Computed values

At the rev-vdW-DF2 level, Pb3GeSe4 in #8 (under 3 GPa) shows a volume per atom of 27 Å³ per atom.

Measurements on InS (Pnnm) at ambient pressure find a volume of 23.29 Å³/atom (diffraction). According to PET-OMat-S+D3(BJ) (machine-learned potential), indium monosulfide in #194 (under 2 GPa) has a volume per atom of 25 Å³ per atom.

According to DFT (PBE), AlAu in R-3m has a volume per atom of 17 Å³ per atom.

At the SevenNet-l3i5 (machine-learned potential) level, YGaO3 in P63/mmc shows a volume per atom of 13 Å³ per atom.